Experiment gives unstrained Co2P (Pnma) a volume of 10.92 Å³/atom (diffraction). We ran DFT (PBEsol) on Co2P (Pnma, no. 62) (uniaxially strained by -1.5% along [001]) and found that its volume per atom is 10 Å³/atom.
We ran rev-vdW-DF2 on TaMoS3Se (P3m1, no. 156) (+0.8% equibiaxial strain in (0001)) and found that its volume per atom is 19 Å³/atom.
We ran CHGNet 0.3.0 (machine-learned potential) on Pb6S5Se (P-3m1, no. 164) and found that its volume per atom is 28 Å³/atom.
Measurements on unstrained CaS (Fm-3m) find a volume of 23.03 Å³/atom (diffraction). When rock-salt CaS (+1.5% equibiaxial strain in (001)) is calculated with PBE+D3, the volume per atom is 24 Å³/atom.
Experimentally, K6Si2O7 (P21/c) at ambient pressure has a volume of 17.05 Å³/atom (diffraction). When K6Si2O7 (P2_1/c, no. 14) (pressurized to 4 GPa) is calculated with DFT (r2SCAN), the volume per atom is 16 Å³/atom.
We ran PET-MAD-S 1.6 (machine-learned potential) on Al2AsN (P4/mmm, no. 123) (uniaxially strained by -1.5% along [100]) and found that its volume per atom is 13 Å³/atom.
We ran DFT (PBEsol) on SrCdHf2O6 (Fm-3m) and found that its volume per atom is 14 Å³/atom.
When W3Mo2 (C2/m, no. 12) is calculated with PET-MAD-S 1.6 (machine-learned potential), the volume per atom is 16 Å³/atom.